HSE predicts that KAs4O6Br (P6/mmm, hexagonal) has an a of 5.263 Å and a lattice parameter c of 9.245 Å. When KAs4O6Br (P6/mmm) is measured, a = 5.26, c = 8.97 Å (diffraction). r²SCAN gives ordered Mg0.5Cd0.5Te (Pmn21, orthorhombic) an a of 4.609 Å, a cell parameter along the b axis of 7.957 Å and a lattice parameter c of 7.534 Å. r²SCAN predicts that nitrogen substituting for sulfur in CaPd3S4 (Pm-3n, cubic) (substitution level 1/16) has an a of 6.613 Å, a doped-site bond distance d_avg, averaged over the 3 nearest neighbours of 2.073 Å and a relative change in mean atomic volume of -2.185 %. r2SCAN+D3(BJ) predicts that sodium substituting for strontium in SrBi2O4 (C2/m, monoclinic) (substitution level 1/4) has an a of 19.09 Å, a cell parameter along the b axis of 4.350 Å, a lattice parameter c of 5.814 Å, a doped-site bond distance d_avg, averaged over the 7 nearest neighbours of 2.660 Å and a relative change in mean atomic volume of -3.962 %.